At the DFT (LDA) level, monoclinic PdGeS2Se (space group C2/m) shows a calculated minimum direct energy gap of 1.088 eV.
At the rev-vdW-DF2 level, orthorhombic HgBrI (space group Cmc21) (under 1 GPa pressure) shows a calculated minimum direct energy gap of 1.575 eV. When HgBrI (alloy, Cmc21) at ambient pressure is measured, the band gap is 2.7 eV (approximate absorption edge from UV-vis diffuse reflectance).
At the DFT-HSE06 level, trigonal BaPtTeS6 (space group P312) shows a calculated minimum direct energy gap of 1.554 eV.
According to DFT-HSE06, zinc metagermanate ilmenite (shear strain of +0.75% between the [0001] and [1-100] directions) has a calculated minimum direct energy gap of 4.601 eV, an E_strained − E_unstrained of 0.045 meV/atom and a shear stress of 0.220 GPa.
At the DD-RSH-CAM level, trigonal AgSnGaF6 (space group P3) (+1.5% isotropic strain within the (0001) plane) shows a calculated minimum direct energy gap of 7.212 eV.
According to HSE12, tetragonal antimony oxybromide (space group P4/nmm) has a calculated minimum direct energy gap of 3.401 eV and a hole conductivity effective mass (directional harmonic mean) of 0.721 m_0.
According to DFT-HSE06, rhombohedral AgF2H (space group R-3m) (+1% isotropic strain within the (0001) plane) has a calculated minimum direct energy gap of 3.494 eV.
At the DFT-r2SCAN level, monoclinic AuSb3O6 (space group P2/m) (under 5 GPa pressure) shows a calculated minimum direct energy gap of 0.795 eV.
At the PBEsol0 level, monoclinic BaSrHfS4 (space group P21/m) shows a calculated minimum direct energy gap of 4.057 eV.
At the HSEsol level, Ag2O3 (space group Fdd2) (+2% biaxial strain in the (100) plane) shows a calculated minimum direct energy gap of 1.775 eV.
According to rev-vdW-DF2, monoclinic SbNS2F6 (space group C2/m) (under 4 GPa pressure) has a calculated minimum direct energy gap of 2.303 eV.
At the PBEsol+D3 level, monoclinic Sn2SeSO10 (space group C2) (under 4.5 GPa pressure) shows a calculated minimum direct energy gap of 2.699 eV.